Crystal & Symmetry & Case & experimental value & Method & Theoretical E$_{gap}$ [eV] \\
\hline
hexagonal PbCoTh & P$\bar{6}$2m & - & - & r2SCAN & 0.0 \\
orthorhombic MgGeN2 & Pna21 & (100) surface, 5.5 Å film & MgGeN2 (Pna21): band gap 4.28 eV (film, optical transmittance) & PBE & 1.5 \\
hexagonal Sn$_2$Ag$_2$Co & P$\bar{6}$m2 & - & - & PBE & 0.0 \\
In2AlGaSe2Te2 & - & ultrathin sheet & - & PBE & 0.5 \\